Crystal; Symmetry; observed; Theory; Result
SrIrIn3; Pnma; -; r2SCAN; "plasma energy 3.66 eV; RMS Fermi velocity 5.08 ×10⁵ m/s; ρ0 × λ 19.7 ×10⁻¹⁶ Ω m²; lowest plasma frequency ωp 2.75 eV; largest principal plasma frequency 4.71 eV; best-axis ρλ 12.1 ×10⁻¹⁶ Ω m²"
Fr3LaBi2O6; P-3m1; -; r2SCAN+rVV10; "electron DOS effective mass 5.4 m_e; Nc at 300 K 3.2e+20 cm^-3; ΔE to next CB 0.00 eV; hole effective mass 1.8 m_e; hole density-of-states effective mass 4.2 m_e; effective valence band density of states (300 K) 2.2e+20 cm^-3"
SnH4; C2/c; -; r2SCAN+rVV10; "effective electron mass at 2° to the a direction 0.43 m_e; me*[010] 0.54 m_e; effective mass of electrons at an angle of 2° to the normal of the ab plane 0.75 m_e"
BiPaS4; C2/m; -; r2SCAN+rVV10; "S 3p electron count per atom (filled states) 4.4; VBM-referenced center of mass of the occupied S 3p partial DOS -1.87 eV"
CaRhPdGe2; I-4m2; -; r2SCAN; atomic volume 18 Å³/atom
Fr2HfTe3O12; R-3m; -; r2SCAN; atomic volume 15 Å³/atom
PaVI6; P-31m; -; r2SCAN+U+rVV10; "EFG tensor eigenvalue Vzz for V -0.10 ×10²¹ V/m²; EFG asymmetry parameter η at the V site 0.00; V quadrupolar coupling magnitude 0.126 MHz; highest nuclear quadrupole resonance frequency of vanadium 0.027 MHz; EFG tensor eigenvalue Vzz for I -20.0 ×10²¹ V/m²; EFG asymmetry parameter η at the I site 0.84"
CaScAgAu; F-43m; -; r2SCAN; "average Bader volume per Ca atom 12.8 Å^3; average Bader volume per Sc atom 12.9 Å^3; average Bader volume per Ag atom 27.6 Å^3; average Bader volume per Au atom 32.4 Å^3"
Cs2Pu3O8(SeO3)2; P-1; -; r2SCAN+U; formation enthalpy -2.2 eV atom⁻¹
Sc3Zn3C; Fd-3m; -; r2SCAN; formation enthalpy -0.6 eV atom⁻¹
Rb4Au2ICl; P2/m; -; r2SCAN+rVV10; "effective hole mass parallel to b 1.9 m_e; mh* at 11° from [10−1] 9.5 m_e; mh* at 11° from [101] 24 m_e"
AuSb2Te; R-3m; -; r2SCAN+rVV10; "imaginary part of the interband dielectric function at 3 eV 4.7; imaginary part of the interband dielectric function at 5 eV 2.8"
CsRbSb2Se4; C2; -; HSE06; theoretical E_gap 2.1 eV
Co2Ni4Pt3; C2/m; -; r2SCAN; "magnetisation μ0M 0.87 T; Fermi-level spin polarization -69 %"
Sr2UF8; C2/m; -; r2SCAN+U; net spin moment 0.0 μ_B/atom
Ca2Pt2AsP; Pmc21; -; r2SCAN; "real part ε1 of the complex permittivity for 633 nm light 9.2; Im(ε) at 633 nm 21"
Cs3Tl3CdBr8; R-3m; -; r2SCAN+rVV10; atomic volume 42 Å³/atom
Dy2Pt9Ge3; C2/c; -; r2SCAN; D(EF) 0.33 per eV per atom
TiNbTe4; C2/m; -; r2SCAN+rVV10; atomic volume 27 Å³/atom
Cs2TiBr4; I4/mmm; -; r2SCAN+U+rVV10; "average Bader volume per Cs atom 39.0 Å^3; average Bader volume per Ti atom 12.7 Å^3; average Bader volume per Br atom 39.2 Å^3"
Ca5Mg4Rh4; I4/m; -; r2SCAN; atomic volume 22 Å³/atom
CeB4; P4/mbm; volume 10.64 Å³/atom (diffraction); r2SCAN; atomic volume 10 Å³/atom
LaSc2O4; Cmcm; -; r2SCAN; "closest Sc–O contact distance 2.09 Å; closest La–O contact distance 2.43 Å"
Ir2WGa; P4/mmm; -; r2SCAN; formation enthalpy -0.4 eV atom⁻¹